Simulation summary

Task: estimate the PBE result for CoNi4Si10 [Immm] (+1% uniaxial strain along [001]).
Answer: a 3.841 Å, b-axis lattice constant 5.353 Å, lattice constant c 19.38 Å, theoretical density 4.788 g/cm³, mean NN distance 2.332 Å and minimum first-shell distance around Ni 2.337 Å

Task: estimate the PBEsol result for LiFeP2O7 [P21].
Answer: a 4.860 Å, b-axis lattice constant 8.113 Å, lattice constant c 6.994 Å, theoretical density 3.018 g/cm³, mean NN distance 1.607 Å and conventional unit cell angle β 109.1 °
As measured, it has a = 4.823, b = 8.081, c = 6.942 Å (powder, diffraction, on the paper's own axes).

Task: estimate the PBE result for CaMg2Ni9 [R-3m, No. 166].
Answer: a 4.851 Å and lattice constant c 23.50 Å
In the lab, it shows a = 4.905, c = 23.787 Å (PuNi3 type).

Task: estimate the PBE+D3(BJ) result for Al2SeS [P-6m2].
Answer: a 3.636 Å, lattice constant c 15.99 Å, theoretical density 2.993 g/cm³, mean NN distance 2.382 Å, minimum first-shell distance around S 2.337 Å and distance from sulfur to the furthest atom in its first coordination sphere 2.337 Å

Q: What does PBE+D3(BJ) give for ordered W0.25Mo0.75S2 [Cm, No. 8] (under uniaxial strain of -1% in the [010] direction)?
A: The a is 12.16 Å, the b-axis lattice constant is 3.122 Å, the lattice constant c is 10.95 Å, the theoretical density is 5.886 g/cm³, the mean NN distance is 2.396 Å and the minimum first-shell distance around W is 2.399 Å.

Q: What does PBE+D3(BJ) give for SnZnO2 [P4mm, No. 99]?
A: The a is 3.872 Å, the lattice constant c is 4.452 Å, the theoretical density is 5.374 g/cm³ and the mean NN distance is 2.069 Å.

Q: What does r²SCAN+D3(BJ) give for In2Ga6Te3Se5 [P3m1, No. 156] (at 1 gigapascals)?
A: The a is 3.918 Å, the lattice constant c is 32.52 Å, the theoretical density is 5.475 g/cm³, the mean NN distance is 2.520 Å, the minimum first-shell distance around Se is 2.503 Å and the distance from selenium to the furthest atom in its first coordination sphere is 2.618 Å.

Q: What does PBEsol give for copper aluminum telluride (CuAlTe2) [I-42d, No. 122]?
A: The a is 6.002 Å, the lattice constant c is 11.95 Å, the theoretical density is 5.332 g/cm³ and the mean NN distance is 2.575 Å.
As measured, CuAlTe2 (I-42d) has a = 5.976, c = 11.8 Å (chalcopyrite, 298 K) and a density of 5.5 g/cm³ (chalcopyrite).

Q: What does r2SCAN give for Zr2Al [I4/mcm] (-1% biaxial strain in the (001) plane)?
A: The a is 6.750 Å, the lattice constant c is 5.472 Å, the theoretical density is 5.580 g/cm³, the mean NN distance is 2.840 Å, the minimum first-shell distance around Zr is 2.892 Å and the distance from zirconium to the furthest atom in its first coordination sphere is 2.907 Å.
Experimentally, unstrained Zr2Al (I4/mcm) has a = 6.854, c = 5.501 Å (powder, X-ray diffraction). Experimentally, unstrained Zr2Al (phase not stated) has a density of 5.654 g/cm³ (X-ray density).

Task: estimate the PBEsol result for Ag2GeTe3 [Cc, No. 9].
Answer: a 7.553 Å, b-axis lattice constant 13.32 Å, lattice constant c 7.595 Å, theoretical density 6.146 g/cm³, mean NN distance 2.649 Å and conventional unit cell angle β 108.4 °

Q: What does PBEsol give for a 2D sheet of ordered In0.75Ga0.25Se?
A: The a is 3.921 Å, the b-axis lattice constant is 6.806 Å, the mean NN distance is 2.567 Å and the thickness between the outermost atoms is 5.331 Å.

Q: What does PBEsol give for stannite Cu2HgSnSe4 [I-42m, No. 121]?
A: The a is 5.826 Å, the lattice constant c is 11.42 Å, the theoretical density is 6.532 g/cm³ and the mean NN distance is 2.453 Å.
Experimentally, it has a = 5.829 Å (powder X-ray diffraction) and a density of 6.45 g/cm³ (tetragonal).

Task: estimate the PBE result for wurtzite magnesium telluride (at 3 gigapascals).
Answer: a 4.494 Å, lattice constant c 7.311 Å, theoretical density 3.945 g/cm³, mean NN distance 2.747 Å and minimum pair distance r_min around Mg sites 2.747 Å
In the lab, MgTe (wurtzite, P63mc) at ambient pressure shows a = 4.53, c = 7.35 Å and a density of 3.85 g/cm³.

Q: What does PBEsol give for rhombohedral germanium monotelluride?
A: The a is 4.162 Å, the lattice constant c is 10.45 Å, the theoretical density is 6.365 g/cm³ and the mean NN distance is 2.837 Å.
In experiments on it, a = 4.16, c = 10.677 Å (powder XRD) and the density is 6.2 g/cm³ (rhombohedral, low-temperature, experimental density).

Task: estimate the PBE result for tetragonal hafnia (+1.5% isotropic strain within the (001) plane).
Answer: a 3.642 Å, lattice constant c 5.200 Å, theoretical density 10.13 g/cm³, mean NN distance 2.078 Å, minimum first-shell distance around O 2.078 Å and distance from oxygen to the furthest atom in its first coordination sphere 2.078 Å
In the lab, unstrained HfO2 (phase not stated) shows a density of 10.2 g/cm³.

Q: What does PBEsol give for Pd3Nb2Se8 [Pbam, No. 55]?
A: The a is 10.75 Å, the b-axis lattice constant is 15.05 Å, the lattice constant c is 3.546 Å, the theoretical density is 6.579 g/cm³, the mean NN distance is 2.467 Å and the minimum first-shell distance around Pd is 2.423 Å.

Q: What does PBE+U give for GdWO4Br [P-1]?
A: The a is 7.105 Å, the b-axis lattice constant is 7.456 Å and the lattice constant c is 11.14 Å.

Task: estimate the r2SCAN result for Co2Pt3Si10 [I4/mmm, No. 139] (-1.2% isotropic strain within the (001) plane).
Answer: a 3.814 Å, lattice constant c 29.51 Å, theoretical density 7.613 g/cm³, mean NN distance 2.366 Å, minimum first-shell distance around Si 2.303 Å and distance from silicon to the furthest atom in its first coordination sphere 2.697 Å

Task: estimate the PBEsol result for hcp hafnium (at 1.5 gigapascals).
Answer: a 3.142 Å, lattice constant c 4.975 Å, theoretical density 13.94 g/cm³, mean NN distance 3.079 Å, minimum first-shell distance around Hf 3.079 Å and distance from hafnium to the furthest atom in its first coordination sphere 3.142 Å
As measured, Hf (hcp, P63/mmc) at ambient pressure has a = 3.195, c = 5.051 Å and a density of 13.31 g/cm³.

Task: estimate the rev-vdW-DF2 result for hexagonal GST-225 (under uniaxial strain of +1% in the [11-20] direction).
Answer: a 4.281 Å, lattice constant c 17.07 Å, theoretical density 6.259 g/cm³, mean NN distance 3.001 Å, minimum first-shell distance around Te 2.986 Å and distance from tellurium to the furthest atom in its first coordination sphere 3.197 Å
Experiment gives unstrained Ge2Sb2Te5 (stable trigonal, P-3m1) a = 4.2, c = 17.2 Å (electron diffraction). Experiment gives unstrained Ge2Sb2Te5 (trigonal, P-3m1) a density of 6.441 g/cm³ (X-ray density).

Q: What does PBE give for indium(III) antimonide (InSb) [Pmmn, No. 59]?
A: The a is 5.627 Å, the b-axis lattice constant is 6.134 Å, the lattice constant c is 3.267 Å, the theoretical density is 6.967 g/cm³, the mean NN distance is 3.067 Å and the minimum first-shell distance around Sb is 3.067 Å.
In the lab, InSb (cubic, F-43m) shows a density of 5.775 g/cm³ (300 K).

Q: What does PBEsol give for HfZr3O8 [Amm2] (+3% biaxial strain in the (010) plane)?
A: The a is 3.686 Å, the b-axis lattice constant is 6.995 Å, the lattice constant c is 10.64 Å, the theoretical density is 7.023 g/cm³, the mean NN distance is 2.056 Å and the minimum first-shell distance around Zr is 2.040 Å.

Task: estimate the PBEsol result for HgZnSSe [R3m, No. 160] (-1% isotropic strain within the (0001) plane).
Answer: a 4.006 Å, lattice constant c 81.05 Å, theoretical density 6.668 g/cm³, mean NN distance 2.425 Å, minimum first-shell distance around Zn 2.301 Å and distance from zinc to the furthest atom in its first coordination sphere 2.449 Å

Task: estimate the PBE result for WTiV2O8 [P2/m, No. 10] (under uniaxial strain of -1.5% in the [001] direction).
Answer: a 4.734 Å, b-axis lattice constant 2.912 Å, lattice constant c 9.241 Å, theoretical density 6.017 g/cm³, mean NN distance 1.938 Å and minimum first-shell distance around W 1.925 Å

Q: What does PBEsol give for K2W3O9 [P-3m1, No. 164] (under uniaxial strain of -0.5% in the [11-20] direction)?
A: The a is 5.490 Å, the lattice constant c is 6.744 Å, the theoretical density is 7.321 g/cm³, the mean NN distance is 2.048 Å, the minimum first-shell distance around O is 1.927 Å and the distance from oxygen to the furthest atom in its first coordination sphere is 1.957 Å.

Q: What does PBE give for Nb2AlC MAX phase [P63/mmc, No. 194] (at 3 gigapascals)?
A: The a is 3.100 Å, the lattice constant c is 13.87 Å, the theoretical density is 6.471 g/cm³, the mean NN distance is 2.348 Å, the minimum first-shell distance around C is 2.179 Å and the distance from carbon to the furthest atom in its first coordination sphere is 2.179 Å.
Experiment gives Nb2AlC (MAX phase, P63/mmc) at ambient pressure a = 3.1, c = 13.8 Å. Experiment gives Nb2AlC (P63/mmc) at ambient pressure a density of 6.34 g/cm³ (polycrystal).

Task: estimate the PBE result for ScIn2GaO6 [R3, No. 146].
Answer: a 5.394 Å, lattice constant c 14.35 Å, theoretical density 6.066 g/cm³ and mean NN distance 2.066 Å

Q: What does r2SCAN give for TaNb2B2 [P4/mbm, No. 127]?
A: The a is 6.195 Å, the lattice constant c is 3.304 Å, the theoretical density is 10.18 g/cm³, the mean NN distance is 2.235 Å, the minimum first-shell distance around Ta is 2.524 Å and the distance from tantalum to the furthest atom in its first coordination sphere is 2.816 Å.

Q: What does PBEsol give for CsRbGe2Cl6 [Pm, No. 6] (under uniaxial strain of +0.8% in the [100] direction)?
A: The a is 5.876 Å, the b-axis lattice constant is 6.995 Å, the lattice constant c is 7.948 Å, the theoretical density is 3.057 g/cm³, the mean NN distance is 2.544 Å and the minimum first-shell distance around Ge is 2.328 Å.

Task: estimate the PBE+D3(BJ) result for GeSc2Se2Te2 [R-3m, No. 166] (at 1 gigapascals).
Answer: a 3.747 Å, lattice constant c 45.35 Å, theoretical density 5.202 g/cm³, mean NN distance 2.663 Å, minimum first-shell distance around Te 2.783 Å and distance from tellurium to the furthest atom in its first coordination sphere 2.783 Å

Q: What does PBEsol give for Pb2SeTe [R-3m] (at 0.5 GPa)?
A: The a is 4.416 Å, the lattice constant c is 21.61 Å, the theoretical density is 8.478 g/cm³, the mean NN distance is 3.088 Å, the minimum first-shell distance around Pb is 3.054 Å and the distance from lead to the furthest atom in its first coordination sphere is 3.192 Å.

Q: What does PBEsol give for Sc3Co2Si3 [Cmcm] (at 5 GPa)?
A: The a is 3.852 Å, the b-axis lattice constant is 9.724 Å, the lattice constant c is 12.55 Å, the theoretical density is 4.761 g/cm³, the mean NN distance is 2.423 Å and the minimum first-shell distance around Si is 2.234 Å.